How well do first-principles methods describe Pb3Zn3WO6(PO4)2 (P321)?

Volume: calculated: r2SCAN meta-GGA 13.75 Å³/atom; r2SCANh 13.69 Å³/atom; r2SCAN+rVV10 13.53 Å³/atom; HSE06 hybrid DFT 13.96 Å³/atom | experiment: 13.79 Å³/atom (293 K, diffraction)